First-principles data

compound, symmetry, case, method, remark, result, observed
GeO2, No. 12, -, DFT-PBEsol, doubtful, hole effective mass (harmonic mean over directions) 3.590 m0, -
C10H14O4Pt, No. 2, (001) in-plane biaxial strain of -2.4%, r2SCAN+rVV10, -, electron effective mass m* 2.20 m0, -
Sr2AlNbO6, No. 225, (001) in-plane biaxial strain of +1.5%, DFT-HSE06, -, calculated lowest direct band-gap energy E_dir 4.502 eV; E_strain 5.384 meV per atom; avg. in-plane stress (+ = tension) 4.771 GPa, -
1T-Nb2CS2, No. 164, -, r2SCAN+D3(BJ), -, lattice constant a 3.272 Å; unit cell dimension c 8.568 Å; density ρ 5.476 g/cc; mean NN distance 2.334 Å; minimum distance from C to its nearest neighbors 2.232 Å; distance from C to its farthest first-shell neighbor 2.232 Å, "a = 3.269, c = 8.547 Å (diffraction)"
Li2HPS4, P1, "-3% uniaxial strain along [100], other dimensions held", DFT-HSE06, -, mean NN distance 1.940 Å, -
Hg4ZnSe4Te, No. 44, (001) in-plane biaxial strain of +2%, SevenNet-l3i5 (machine-learned potential), -, E_strain 2.804 meV per atom; avg. in-plane stress (+ = tension) 0.733 GPa, -
chalcopyrite-type CuPN2, -, (100) in-plane biaxial strain of +1.6%, TASK, doubtful, hole effective mass (harmonic mean over directions) 2.266 m0, -
SiTe, No. 36, -, TASK, doubtful, electron effective mass m* 0.54 m0, -
AgCl3, No. 166, -, DFT-HSE06, -, calculated E_g 2.3 eV, -
PtV2S6, No. 12, uniaxial strain ∥ [010]: -1%, r2SCAN+D3(BJ), -, cell volume per atom 17 Å³/atom, -
Ba4PtAu, No. 12, -, MACE-MPA-0 (machine-learned potential), -, cell volume per atom 49 Å³/atom, -
Si3C2, No. 119, -, DFT-r2SCAN, doubtful: it includes the strain energy of another functional's geometry, ΔE_f 0.7 eV per atom, -
HfVN2, No. 59, -, AM05, not the ground state; doubtful, density of electronic states g(E) within roughly 0.2 eV on either side of the Fermi level 0.617 states/eV per atom, -
Ca2CN2H2, P-3m1, -, DFT-PBEsol, -, static dielectric constant ε_0 8, -
Ni6Ag2Sn4BiSb, No. 1, -, PET-OMat-S (machine-learned potential), -, Hill shear modulus 36.82 GPa; isotropic Young's modulus in the Voigt–Reuss–Hill (VRH) scheme 98.04 GPa; ν (Hill average) 0.331; polycrystalline P-wave velocity 4.021 km s⁻¹; polycrystalline shear wave velocity 2.020 km s⁻¹; Debye temperature (elastic) 257.1 K, -
HfCoNiSi3, No. 160, -, DFT-PBEsol, -, ΔE_f -0.6 eV per atom, -